Ag2MgSn (space group P4/mmm), neutral C at an interstitial site, 32-atom cell, from the pure elements
functional: optB88-vdW
remark: doubtful: it includes the strain energy of another functional's geometry
E_form: 3.2 eV

O6Sc3Zr (space group P21/m), neutral missing Sc atom (site 1 of 3), 40-atom cell
functional: DFT (LDA)
electronic density of states near the Fermi level (within about 0.4 eV): 0.058 states/eV per atom

B2 RuV (space group Pm-3m)
functional: DFT (r2SCAN)
electronic density of states near the Fermi level (within about 0.4 eV): 1.564 states/eV per atom

Gd2SnS5 (space group Pbam)
functional: DFT-PBEsol
calculated energy gap between occupied and unoccupied states: 0.023 eV

Al5Ni2RhRu2 (space group P4mm)
functional: vdW-DF-C09
remark: doubtful: it includes the strain energy of another functional's geometry
E_f: -0.7 eV per atom

Al2O4Sr (space group Ama2), N-for-O substitution (site 1 of 3), 3.12% N
functional: r2SCAN+D3(BJ)
net μ_spin per cell: 1 μ_B
largest local spin magnetic moment μ_spin: 0.614 μ_B

Mn2Fe3Ni3 (space group P4mm), Cu substituting for Ni (next to 4 Fe, 4 Mn and 4 Ni), 1 in 12
functional: DFT-PBEsol
remark: doubtful
ΔE_sub: 0.4 eV

AcN4PZn2 (space group I-42m), neutral antisite P on the Zn sublattice, 32-atom cell
functional: TASK
remark: doubtful
calculated largest spacing between adjacent energy levels near the Fermi level: 1.222 eV

ScGaO3 (space group P63/mmc), neutral H interstitial, 30-atom cell, from the pure elements
functional: MACE-MPA-0 (machine-learned potential)
E_form: 0.0 eV

O9PbTi8 (space group R3m), middle pair
functional: GFN1-xTB (tight binding)
remark: doubtful: it includes the strain energy of another functional's geometry
pairwise interaction energy ΔE_int (positive = repulsive): -0.420 eV

AuKPRb (space group Amm2), neutral interstitial K, 32-atom cell, from the pure elements
functional: LAK
remark: doubtful: it includes the strain energy of another functional's geometry
E_form: 2.3 eV

tetragonal scheelite BiO4V, Ru-for-vanadium substitution, 1 in 4
functional: AM05+U
remark: doubtful: the moment doesn't fit the electron count, so bands are partly filled on this k-mesh
net μ_spin per cell: 1.666 μ_B
largest local spin magnetic moment μ_spin: 0.999 μ_B

Ge4LaNi2Y(110) surface (space group Amm2), 5.9 Å film
functional: DFT (r2SCAN)
surface energy per unit area: 1.2 J/m^2

Al2AuMg8(001) surface (space group Immm), 21.4 Å film
functional: hybrid DFT (HSE06)
electron work function: 4.0 eV

PdTe4Zr (space group P-3m1), neutral antisite Pd on the Te sublattice (next to 3 Pd), 24-atom cell
functional: r2SCAN+rVV10
electronic density of states near the Fermi level (within about 0.4 eV): 0.355 states/eV per atom

O3RuSr (space group P63/mmc)
functional: hybrid DFT (HSE06)
electronic density of states near the Fermi level (within about 0.4 eV): 0.148 states/eV per atom
spin polarisation near the Fermi level: -70.02 %
largest local spin magnetic moment μ_spin: 0.709 μ_B
measured: O3RuSr (Pnma): ordered moment 1.4 μB (for Ru, neutron powder diffraction)